EuAgSeF (space group P4/nmm), +3% uniaxial strain along [110], other dimensions held
functional: HSE06 hybrid DFT
remark: without LO-TO splitting
highest phonon wavenumber at q = 0 (without LO–TO splitting): 266 1/cm

Ag2AlAsS4 (space group #1)
functional: PET-MAD-S 1.6 (machine-learned potential)
volume per atom: 22 Å³ per atom

potassium tantalum oxide KTaO3 (space group #221), +1.8% shear strain between [001] and [110]
functional: r2SCAN meta-GGA
strain-induced change in total energy: 1.384 meV/atom
τ: 1.938 GPa

W-Nb compound WNb4 (space group #2)
functional: optB88-vdW
density of states within about 0.4 eV of the Fermi energy: 1.156 states/eV per atom

Se4Sn3Te2 (space group #164)
functional: r²SCAN+D3(BJ)
remark: without LO-TO splitting
highest phonon wavenumber at q = 0 (without LO–TO splitting): 243 1/cm

potassium lithium hafnium telluride K2Li2HfTe4 (space group #21)
functional: PET-OMat-S+D3(BJ) (machine-learned potential)
remark: without LO-TO splitting
highest phonon wavenumber at q = 0 (without LO–TO splitting): 388 1/cm

Ta2VFe3 (space group R-3m)
functional: r²SCAN+SOC
remark: doubtful
theoretical band-gap energy: 0.0 eV

TaNbV3 (space group Cm), at 3 GPa
functional: SevenNet-0 (machine-learned potential)
remark: without LO-TO splitting
highest phonon wavenumber at q = 0 (without LO–TO splitting): 229 1/cm

BaBr5ClPb2 (space group #8)
functional: PET-OMat-S (machine-learned potential)
remark: without LO-TO splitting
highest phonon wavenumber at q = 0 (without LO–TO splitting): 151 1/cm

w-BN (space group #186), -4.5% uniaxial strain along [11-20]
functional: HSE06 hybrid DFT
theoretical band-gap energy: 6.2 eV
measured: unstrained BN (hexagonal, P63/mmc): band gap 5.97 eV (single crystal)

lithium barium titanium oxide Li2BaTiO4 (space group #121)
functional: rigid-ion Morse (force field)
volume per atom: 13 Å³ per atom

Ba2ScAuO4 (space group P4/mmm), on the lattice of Ba2ScAgO4
functional: r²SCAN+D3(BJ)-ATM
static dielectric constant ε_0: 19

SnGe12Si3 (space group P3m1), +3% biaxial strain in the (0001) plane
functional: DFT (PBEsol)
volume per atom: 24 Å³ per atom

PbSe3SrTeZn2 (space group #6)
functional: DFT (PBEsol)
remark: without LO-TO splitting
highest phonon wavenumber at q = 0 (without LO–TO splitting): 231 1/cm

BaNiF6 (space group R-3)
functional: HLE17
remark: doubtful
hole conductivity effective mass (directional harmonic mean): 6.622 m₀

B2 CuPd
functional: r2SCAN meta-GGA
volume per atom: 13 Å³ per atom
measured: volume 13.34 Å³/atom (diffraction)

ordered Cs0.75Li0.25Br (space group #221)
functional: DFT-LDA
bulk modulus: 17 GPa

As3Ba4O14Sb (space group #12)
functional: DFT (PBEsol)
average electron effective mass: 0.31 m₀

barium silver silicide BaAg2Si2 (space group #139), +2% biaxial strain in the (110) plane, other dimensions held
functional: HSE06 hybrid DFT
lowest zone-center optical phonon frequency (negative if imaginary): 64.08 1/cm

SnZrCl6 (space group R-3), on the lattice of SnZrBr6
functional: PET-OMAD-S (machine-learned potential)
remark: without LO-TO splitting
highest phonon wavenumber at q = 0 (without LO–TO splitting): 314 1/cm

ordered AuAlSe1.5Te0.5 (space group #5)
functional: PET-MAD-S 1.6 (machine-learned potential)
ΔE_f: -0.5 eV per atom

beryllium cadmium zinc selenide BeCdZn2Se4 (space group #160)
functional: SevenNet-0 (machine-learned potential)
isotropic shear modulus μ (Hill approximation): 20.16 GPa
Hill Young's modulus E_H: 54.24 GPa
c11: 85.76 GPa
c12: 43.70 GPa
c13: 39.76 GPa
c33: 110.5 GPa

ZnSiN2 (space group I-42d), +1% biaxial strain in the (110) plane
functional: r²SCAN0
theoretical band-gap energy: 5.7 eV

CSi (space group #156), +3% uniaxial strain along [11-20]
functional: Vashishta (force field)
volume per atom: 10 Å³ per atom
measured: unstrained CSi (R3m): volume 10.33 Å³/atom (diffraction)